First-principles data

When Li₂Ca₃BiO₆ (C2/m) is calculated with r2SCAN, the formation energy is -2.4 eV per atom. When RbCoOSe (P2₁) is calculated with r2SCAN+rVV10, the formation energy is -1.0 eV per atom. When Sc₃Co₈Zn (R3m) is calculated with r2SCAN, the formation energy is -0.2 eV per atom. When K₂Np₃VO₁₂ (C2/m) is calculated with r2SCAN, the formation energy is -2.8 eV per atom. When C₂₈H₃₂Cl₂MnN₈O₂ (P1̄) is calculated with r2SCAN+rVV10, the formation energy is -0.2 eV per atom. We ran r2SCAN on Cs₂RbPO₄ (Imm2) and found that its formation energy is -2.3 eV per atom. We ran r2SCAN+rVV10 on TaNb2Te4S2 (P3m1) and found that its formation energy is -0.7 eV per atom. We ran r2SCAN on Ca₂Rh₃Pt (R3̄m) and found that its formation energy is -0.6 eV per atom. We ran r2SCAN on SrPdSn (Pnma) and found that its formation energy is -0.8 eV per atom. When InV₂O₆ (C2) is calculated with r2SCAN+U, the formation energy is -2.2 eV per atom. We ran r2SCAN on Ba₂Pd₄AuIn₃ (P4̄m2) and found that its formation energy is -0.6 eV per atom. When Sc₅Rh₄Si₆ (Immm) is calculated with r2SCAN, the formation energy is -1.1 eV per atom. When NaCdZnF₆ (P4₂nm) is calculated with r2SCAN, the formation energy is -2.3 eV per atom. We ran r2SCAN on Y8SiP3Se4 (R-3m) and found that its formation energy is -1.9 eV per atom. When CaRu2C2 (I4/mmm) is calculated with r2SCAN, the formation energy is 0.1 eV per atom. When YSn₂ (Cmcm) is calculated with r2SCAN, the formation energy is -0.6 eV per atom. Measurements on YSn2 (Cmcm) find a formation enthalpy of -195 kJ/mol (give or take 0.043, at room temperature, by calorimetry). When Na₃Au₂Sn₄ (C2/m) is calculated with r2SCAN, the formation energy is -0.3 eV per atom. We ran r2SCAN+rVV10 on C₁₁H₂₀N₂O₄ (P1̄) and found that its formation energy is -0.3 eV per atom. When NaCa₂NpO₆ (R3) is calculated with r2SCAN, the formation energy is -2.9 eV per atom. We ran r2SCAN on CaRhAs (I4/mmm) and found that its formation energy is -1.0 eV per atom. When Ba₈RhPd₅ (I4̄) is calculated with r2SCAN, the formation energy is -0.5 eV per atom. We ran r2SCAN on WRhPt₆ (I4/mmm) and found that its formation energy is -0.2 eV per atom. We ran r2SCAN on Sc₄Ir₃Pt (P4/mmm) and found that its formation energy is -1.2 eV per atom. When KZn2NpCl8 (R-3) is calculated with r2SCAN+U, the formation energy is -1.8 eV per atom. When BaPd₄Ga₆ (P6̄m2) is calculated with r2SCAN, the formation energy is -0.6 eV per atom. We ran r2SCAN on Ca₂Mg₅Pt₃ (Cmc2₁) and found that its formation energy is -0.7 eV per atom. We ran r2SCAN+rVV10 on Rb₂GeAs₂ (Ibam) and found that its formation energy is -0.5 eV per atom. We ran r2SCAN on Y2MgCu2 (Immm) and found that its formation energy is -0.2 eV per atom. When CuCm₂(SO₄)₂(TeO₃)₂ (P1̄) is calculated with r2SCAN, the formation energy is -1.9 eV per atom. We ran r2SCAN on Ta₄Rh₅Ir (P1̄) and found that its formation energy is -0.6 eV per atom. When FeN₂Se₂ (C2/m) is calculated with r2SCAN+rVV10, the formation energy is -0.1 eV per atom. We ran r2SCAN on BaLa₇Mg₅Nb₃O₂₄ (Cm) and found that its formation energy is -3.4 eV per atom.